[r2SCAN+rVV10] CsBi2CuS4 (C2/m): volume per atom = 26 A^3/atom; vs measured: CsBi2CuS4 (Cmc21): volume = 26.35 Å³/atom (diffraction)
[DFT-r2SCAN] GdBO3 (Pm-3m): max. atomic moment = 6.90 μB, magnetization = 0.00 T, energy by which FM order is favored over the best competing order = -2.5 meV per magnetic atom; vs measured: GdBO3 (C2/c): saturation moment per atom = 1.32 μB (powder, 2 K, magnetisation saturated in 9 T)
[r2SCAN+rVV10] intermetallic Ca6GaBi2 (No. 189): magnetic moment = 0.1 μB per atom
[DFT-r2SCAN] intermetallic Mg2IrCu (No. 225): B0 = 115 GPa
[DFT-r2SCAN] rubidium aluminum niobium oxide Rb2AlNbO5 (No. 187): magnetic moment = 0.0 μB per atom
[DFT-HSE06] CsPO3 (No. 19): calculated smallest direct band-gap energy Eg,dir = 7.32 eV
[DFT-r2SCAN] intermetallic Ce2In4GaBi (No. 139): max. atomic moment = 0.98 μB, magnetization = 0.00 T, modulus of the electron spin polarization P(EF) = 0.0 %, energy by which FM order is favored over the best competing order = -44.1 meV per magnetic atom
[DFT-r2SCAN] potassium bismuth platinum oxide KBiPt2O6 (No. 12): ΔHf = -0.9 eV/atom
[r2SCAN+U+rVV10 fit to orders, mean field] CsCoCl3 (Pm-3m): MFA antiferromagnetic transition temperature T_N by energy-mapping analysis = 254 K
[r2SCAN+rVV10] cesium bismuth telluride CsBiTe4 (No. 125): magnetic moment = 0.0 μB per atom
[DFT-r2SCAN] NaMg(SO4)F (C2/c): volume per atom = 11 A^3/atom
[DFT-r2SCAN] CaBe(CO3)2 (No. 122): ΔHf = -2.2 eV/atom
[DFT-r2SCAN] cesium barium bromide CsBaBr3 (No. 62): D_calc = 4.17 g/cm³, decomposition energy (negative if stable) = 21 meV atom⁻¹, cohesion energy = 3.67 eV/atom; vs measured: CsBaBr3 (phase not stated): density = 3.8 g/cm³ (single crystal, Eu-doped)
[r2SCAN+U+rVV10] niobium molybdenum chloride NbMoCl6 (No. 1): ΔHf = -1.4 eV/atom
[DFT-HSE06] Ca2Y2Te5 (R-3m): calculated band gap Eg = 1.8 eV
[DFT-HSE06] lithium neodymium sulfide LiNdS2 (No. 141) (remark: 4f levels left out): calculated smallest direct band-gap energy Eg,dir = 2.73 eV